| Formula | Space group | Method | Result | measured |
|---|---|---|---|---|
| tetragonal CsAuI3 perovskite | I4/mmm | vdW-DF3-opt2 | cell parameter a 8.196 Å; lattice constant c 11.924 Å | a = 8.285, c = 12.085 Å (tetragonal distorted perovskite, single crystal, 298 K, single-crystal X-ray diffraction) |
| rock-salt CaS | Fm-3m | PBEsol | V/N 22.4 Å³/atom | volume = 23.03 Å³/atom (diffraction) |
| Zn2MoO4(TeO3) | P21 | PBE0 | enthalpy of formation -1.58 eV/atom | - |
| monoclinic CaV2O6 | C2/m | rev-vdW-DF2 | enthalpy of formation -2.75 eV/atom | formation enthalpy = -2330 kJ/mol, or -2.683 eV/atom (298 K) |